{"formula": "Ba2ZrPbO6", "sg": "Fm-3m", "case": "-2% biaxial strain in the (001) plane", "xc": "GGA-PBEsol", "atomic volume [Å3/atom]": 15}
{"formula": "Sc2GaN3", "sg": "P-3m1", "case": "on the lattice of Sc2AlN3", "xc": "SevenNet-0 (machine-learned potential)", "lowest optical phonon frequency at Γ (imaginary shown as negative) [1/cm]": 117.0}
{"formula": "orthorhombic tridymite (silicon(IV) oxide)", "sg": "C222₁", "xc": "HSE06@PBE", "calculated Eg (direct) [eV]": 7.364, "observed": "SiO2 (P42/mnm): optical gap = 8.75 eV (single crystal, 290 K, optical absorption threshold)"}
{"formula": "Mg₅ZnO₆", "sg": "C2/m", "case": "-1.2% biaxial strain in the (001) plane", "xc": "PBE+D3", "calculated Eg (direct) [eV]": 3.931}